Crystal  Space group  System  Functional  Computed direct band gap [eV]  measured
Bi2CaMg2  P-3m1, No. 164  -4.5% axial strain in the [11-20] direction  GW (G0W0@PBEsol)  1.020  -
Nb2O6Pb  R3, No. 146  -  r²SCAN  3.010  -
Ge2Si3  R-3m  -  HSEsol  1.672  -
ordered Sb2S1.5Se1.5  P21/m, No. 11  -  PBE+D3(BJ)  0.936  Sb2S1.5Se1.5 (alloy, Pnma): band gap 1.33 eV (nanostructure, optical absorption)